Calculated properties

Task: estimate the rev-vdW-DF2 result for alpha-Sb5O7I.
Answer: lattice parameter a 6.822 Å, cell length b 12.669 Å, c-axis lattice parameter 13.522 Å and angle β between lattice vectors a and c 121.31 degrees

Experimentally, BeO (P63mc) has an electronic permittivity of 2.95 (wurtzite).
Q: What does revPBE give for wurtzite beryllium oxide?
A: The high-frequency dielectric constant is 3.10.

Task: estimate the PBE+D3 result for HoPO4 [I41/amd] (remark: the highest of several in any direction).
Answer: Γ-point LO phonon wavenumber 1154 1/cm

When CaNb2O6 (Pbcn) is measured, the volume is 12.41 Å³/atom (diffraction).
Task: estimate the HSE06+D3 result for calcium metaniobate [Pbcn, orthorhombic].
Answer: average volume per atom 12.2 Å^3/atom

Measurements on Bi2SrO6 (P-31m) find a band gap of 1.93 eV (PbSb2O6 type).
Task: estimate the DFT (PBEsol) result for Bi2SrO6 [P-31m, trigonal].
Answer: calculated band gap E_g 1.29 eV

Task: estimate the HSEsol result for monoclinic lanthanum phosphate.
Answer: elastic stiffness constant C33 192 GPa, elastic stiffness constant C44 49.9 GPa and elastic stiffness constant C66 49.6 GPa

Q: What does r2SCAN0 give for calcite-type cadmium carbonate?
A: The G_iso is 38.5 GPa, the polycrystalline elastic modulus E is 104 GPa, the Poisson coefficient ν in the isotropic approximation is 0.346, the elastic stiffness constant C11 is 204 GPa, the elastic stiffness constant C12 is 105 GPa and the elastic stiffness constant C13 is 85.0 GPa.

Q: What does r2SCANh give for W18O49 [P2/m]?
A: The W spin magnetic moment m_s is 0.07 μB.

In the lab, MgO (Fm-3m) shows a = 4.2 Å (rock salt, powder XRD).
Task: estimate the r2SCAN meta-GGA result for periclase (magnesium oxide).
Answer: lattice parameter a 4.204 Å

Experimentally, Ru2USi2 (I4/mmm) has a = 4.129, c = 9.575 Å (diffraction).
Q: What does DFT-LDA give for Ru2USi2 [I4/mmm, tetragonal]?
A: The lattice parameter a is 4.072 Å and the c-axis lattice parameter is 9.406 Å.

In the lab, PbTl4Te3 (I4/mcm) shows a volume of 31.96 Å³/atom (diffraction).
Task: estimate the DFT (PBEsol) result for PbTl4Te3 [I4/mcm, tetragonal].
Answer: average volume per atom 31.2 Å^3/atom

In experiments on BaIn2O4 (P21/c), the band gap is 2.8 eV (monoclinic, powder, diffuse reflectance).
Task: estimate the B3LYP result for BaIn2O4 [P21/c] (on the r2SCAN structure).
Answer: calculated band gap E_g 3.03 eV

Experimentally, Fe3Al (Fm-3m) has a formation enthalpy of -78 kJ/mol (assessed experimental data).
Q: What does r2SCAN+rVV10 give for D03-ordered triiron aluminide?
A: The E_f is -0.14 eV per atom.

Measurements on LiGaS2 (Pna21) find an optical gap of 4.02 eV (at 80 K, from a Tauc plot of absorption, on a single crystal).
Task: estimate the B3LYP result for lithium thiogallate [Pna21, orthorhombic] (single point on the r2SCAN geometry).
Answer: calculated minimum direct energy gap 4.54 eV

As measured, Sc3In (P63/mmc) has a saturation moment per atom of 0.0413 μB.
Q: What does vdW-DF2 give for hexagonal Sc3In [P63/mmc]?
A: The magnetic moment per atom is 0.32 μ_B/atom.

Experiment gives BiSI (Pnma) a = 8.516, b = 4.176, c = 10.264 Å (powder, 300 K, synchrotron XRD, on the paper's own axes).
Task: estimate the optB88-vdW result for demicheleite-(I) (BiSI) [Pnma].
Answer: lattice parameter a 8.615 Å, cell length b 4.197 Å and c-axis lattice parameter 10.493 Å

Q: What does r2SCAN+D3 give for strontium lithium nitridoaluminate [P-1, triclinic]?
A: The E_f is -1.43 eV per atom.

Experimentally, Cs2NaFeCl6 (Fm-3m) has a volume of 27.64 Å³/atom (300 K, diffraction).
Q: What does r2SCAN meta-GGA give for cubic cesium sodium iron chloride?
A: The average volume per atom is 27.8 Å^3/atom.

Task: estimate the HSE06+D3 result for MnWO4 [P2/c] (remark: D3 may have made this false; near a switch in D3).
Answer: elastic stiffness constant C33 282 GPa, elastic stiffness constant C44 68.9 GPa and elastic stiffness constant C66 37.1 GPa

Task: estimate the rev-vdW-DF2 result for ferric selenite [P63/m, hexagonal].
Answer: Fe spin magnetic moment m_s 3.62 μB

Measurements on In2Li2SiSe6 (Cc) find a = 12.621, b = 7.379, c = 12.58 Å (single crystal, 296 K, single-crystal diffraction, on the paper's own axes).
Task: estimate the r2SCAN0 result for In2Li2SiSe6 [Cc, monoclinic].
Answer: lattice parameter a 12.711 Å, cell length b 7.432 Å, c-axis lattice parameter 12.648 Å and angle β between lattice vectors a and c 109.68 degrees

In experiments on In4Se3 (Pnnm), the longitudinal speed of sound is 3.15 km/s (polycrystal, ultrasonic measurement), the transverse speed of sound is 1.81 km/s (polycrystal, ultrasonic measurement) and the Debye temperature is 198 K (from elastic constants, ultrasonic pulse-echo).
Q: What does optB86b-vdW give for tetraindium triselenide [Pnnm, orthorhombic]?
A: The compressional wave velocity v_p is 3.05 km s⁻¹, the transverse sound velocity is 1.69 km s⁻¹ and the characteristic Debye temperature Θ is 182 K.

Q: What does vdW-DF3-opt2 give for jamesonite FePb4Sb6S14?
A: The lattice parameter a is 3.887 Å, the cell length b is 19.152 Å, the c-axis lattice parameter is 15.624 Å and the angle β between lattice vectors a and c is 90.54 degrees.

In experiments on Ag8SnSe6 (Pmn21), the volume is 22.80 Å³/atom (diffraction).
Task: estimate the DFT (PBEsol) result for Ag8SnSe6 [Pmn21] (remark: it relaxed far from the starting structure).
Answer: average volume per atom 22.2 Å^3/atom

Measurements on Na2O2 (P-62m) find a = 6.22, c = 4.47 Å.
Task: estimate the rVV10 result for sodium peroxide [P-62m, hexagonal].
Answer: lattice parameter a 6.219 Å and c-axis lattice parameter 4.465 Å

Measurements on MnTe2 (Pa-3) find a = 6.95 Å (C2 (pyrite type), diffraction).
Q: What does MS2 give for pyrite-type manganese ditelluride?
A: The lattice parameter a is 6.801 Å.

Experimentally, BiTeI (P3m1) has a formation enthalpy of -82.58 kJ/mol (298 K, EMF data of Aliev and Babanly 2008).
Task: estimate the PBE0 result for bismuth telluroiodide [P3m1, trigonal].
Answer: E_f -0.41 eV per atom

Q: What does SCAN give for defect chalcopyrite mercury gallium selenide [I-4, tetragonal]?
A: The average volume per atom is 25.9 Å^3/atom.

Q: What does r2SCAN+D3 give for KV4O10 [Cmcm] (remark: without LO-TO splitting)?
A: The highest-frequency Γ mode without LO–TO splitting is 1083 1/cm.

In experiments on Na (Im-3m), the C44 is 4.2 GPa (bcc).
Q: What does revPBE+D3 give for bcc sodium?
A: The elastic stiffness constant C33 is 10.2 GPa, the elastic stiffness constant C44 is 7.3 GPa and the elastic stiffness constant C66 is 7.3 GPa.

Measurements on Tm (P63/mmc) find a bulk modulus of 45 GPa (293 K, adiabatic).
Task: estimate the DFT-LDA result for hexagonal close-packed thulium.
Answer: bulk modulus K 50 GPa

Task: estimate the rVV10 result for CoCO3 [R-3c].
Answer: G_iso 54.0 GPa, polycrystalline elastic modulus E 142 GPa, Poisson coefficient ν in the isotropic approximation 0.313, elastic stiffness constant C11 240 GPa, elastic stiffness constant C12 114 GPa and elastic stiffness constant C13 81.1 GPa